First-principles data

RPBE+D3 predicts that zinc-blende ZnSe (F-43m) (-0.8% uniaxial strain parallel to [001]) has a V/N of 23 A^3/atom. In experiments on unstrained ZnSe (F-43m), the volume is 22.76 Å³/atom (diffraction). EAM (force field) gives AuPt (R-3m) a lowest zone-center optical phonon frequency (negative if imaginary) of 57.87 cm⁻¹. PBEsol gives body-centered cubic vanadium ((110) in-plane biaxial strain of +0.75%) a ρ(300 K) of 24 μΩ·cm. Experimentally, unstrained V (bcc, Im-3m) has a resistivity of 20 μΩ cm (298 K). PBE gives InCu2Sb (P-6m2) a mean density of states in a window of roughly ±0.2 eV centred on E_F of 0.320 states/eV per atom and a mean Fermi velocity ⟨v_F⟩ of 9.735 10⁵ m/s.